First-principles data

* WZrSe2Te2 (P3m1): rev-vdW-DF2 ΔE<sub>f</sub> -0.58 eV per atom
* monoclinic CdZn₃SO₃ (Pm), +1.5% (001) biaxial strain, out-of-plane dimension fixed: PBEsol (remark: without LO-TO splitting) highest optical phonon frequency at Γ 513 cm^-1
* TaCrC<sub>2</sub> (R-3m, rhombohedral), FM state: PBE volume per atom 10.1 Å³ per atom
* TiGe (P6<sub>3</sub>/mmc, hexagonal), initially wurtzite: PBEsol density ρ 4.798 g/cm³, average nearest-neighbor distance 2.501 Å, a 4.388 Å, c-axis length 5.002 Å, smallest separation between any titanium atom and another atom 2.501 Å; vs expt.: TiGe (orthorhombic, Pmm2): density = 5.86 g/cm³
* α-calcium fluoride, in the CdF<sub>2</sub> lattice: PBE ε<sub>s</sub> 8.3; vs expt.: unstrained CaF2 (fluorite, Fm-3m): static permittivity = 6.81 (at 1 MHz)
* RuSi2 (Fm-3m), on the lattice of CoSi2: PET-OMAD-S (machine-learned potential) polycrystalline shear modulus in the Voigt-Reuss-Hill approximation 35.64 GPa, isotropic Young's modulus in the Voigt–Reuss–Hill (VRH) scheme 103.6 GPa, C11 413.4 GPa, C12 356.9 GPa, C44 41.64 GPa
* mercury telluride (HgTe) (P3<sub>2</sub>21, trigonal), -2% (0001) biaxial strain: PBEsol E(ε) − E(0) 3.254 meV atom⁻¹, average in-plane stress (σ<sub>xx</sub> + σ<sub>yy</sub>)/2 (tensile > 0) -0.936 GPa
* Ru<sub>3</sub>AgPt (R3m, rhombohedral): PET-OMAD-S (machine-learned potential) softest optical mode frequency at q = 0 (negative if unstable) 62.05 cm^-1
* yttrium niobate (YNbO<sub>4</sub>) (Cmmm, orthorhombic): PBE hole effective mass (harmonic mean over directions) 2.320 m0
* tetragonal Ruddlesden-Popper Hf<sub>2</sub>Sr<sub>3</sub>O<sub>7</sub>, +0.8% (001) biaxial strain: MACE-MPA-0+D3(BJ) (machine-learned potential) volume per atom 14.9 Å³ per atom
* Al<sub>2</sub>CuAg (P2/m, monoclinic), -1.2% (001) biaxial strain: EAM (force field) (remark: doubtful: it relaxed to a cell whose proportions differ from the given one's by over 8%) softest optical mode frequency at q = 0 (negative if unstable) 89.14 cm^-1
* BiGa2AlN4 (Pm): PBEsol (remark: doubtful: it includes the strain energy of another functional's geometry) ΔE<sub>f</sub> -0.27 eV per atom
* SiGe (Pmm2), +1.6% biaxial strain in the (001) plane: PBE calculated direct band gap 0.470 eV
* PdCoFe (P3m1, trigonal): AM05 calculated electronic band gap 0.00 eV
* SnGeSi (P3m1, trigonal), [11-20] axis strained uniaxially by -3%: r2SCAN volume per atom 25.3 Å³ per atom
* Mg<sub>4</sub>GeSiO<sub>8</sub> (P3m1, trigonal), [0001] axis strained uniaxially by -0.8%: PBEsol calculated electronic band gap 3.96 eV
* Sn<sub>3</sub>Si<sub>4</sub>C<sub>5</sub>Ge<sub>2</sub> (Cm, monoclinic), at 3 GPa: PBE volume per atom 15.1 Å³ per atom
* SnCuAg<sub>2</sub> (P3m1, trigonal), at 8 GPa: MACE-MPA-0 (machine-learned potential) volume per atom 17.3 Å³ per atom
* magnesium silicon nitride (MgSiN<sub>2</sub>) (R3m, rhombohedral), (0001)-plane biaxial strain: +3%, cell clamped out of plane: LDA calculated direct band gap 1.459 eV; vs expt.: MgSiN2 (Pna21): smallest direct gap = 6.35 eV (film, optical transmittance)
* Cr<sub>9</sub>Sc<sub>2</sub>Y (R-3m, rhombohedral): PBE magnetic moment 0.00 Bohr magnetons per atom
* Hg<sub>2</sub>MgSeTe<sub>2</sub> (P3m1, trigonal): revPBE+D3 (remark: without LO-TO splitting) highest optical phonon frequency at Γ 299 cm^-1
* AlTa<sub>6</sub>GeC<sub>4</sub> (P-6m2, hexagonal): PET-OMAD-S (machine-learned potential) B<sub>0</sub> 215 GPa
* ZrSeS, atomically thin sheet, in the SnSeS lattice: PBE calculated direct band gap 1.367 eV
* Ag<sub>2</sub>ReCl<sub>6</sub> (R-3, rhombohedral), -2.4% (0001) biaxial strain: PBE magnetic moment 0.33 Bohr magnetons per atom
* GeSi<sub>5</sub>N<sub>8</sub> (Pm, monoclinic), -0.5% (010) biaxial strain: HSE06@PBE calculated direct band gap 5.806 eV
* CoNi7Al8 (Pmmm): LAK electronic density of states near the Fermi level (within about 0.4 eV) 0.412 states/eV per atom, spin polarization around the Fermi energy -7.62 %, highest spin moment of any atom 1.214 μ_B
* fluorite thorium dioxide: PBEsol+D3(BJ)-ATM average electron effective mass 1.47 m0
* W2O3S3 (Cmm2), at 4 GPa: r2SCAN+rVV10 electronic density of states near the Fermi level (within about 0.2 eV) 0.114 states/eV per atom
* Al<sub>5</sub>PAs<sub>2</sub>Sb<sub>2</sub> (R3m, rhombohedral): PBE hole effective mass (harmonic mean over directions) 0.223 m0
* Pt<sub>3</sub>IrSi<sub>4</sub> (Pm, monoclinic), +2.4% (010) biaxial strain: r2SCAN a 5.644 Å, b 3.500 Å, c-axis length 6.132 Å, density ρ 12.20 g/cm³, average nearest-neighbor distance 2.422 Å, distance from iridium to the closest atom in its first coordination shell 2.407 Å
* dicalcium silicate (Ca<sub>2</sub>SiO<sub>4</sub>) (P-3m1, trigonal): PBEsol ΔE<sub>f</sub> -3.04 eV per atom; vs expt.: Ca2SiO4 (phase not stated): formation enthalpy = -538.5 kcal/mol (298 K)
* ZrWSi (Ima2): LDA electronic density of states near the Fermi level (within about 0.2 eV) 0.538 states/eV per atom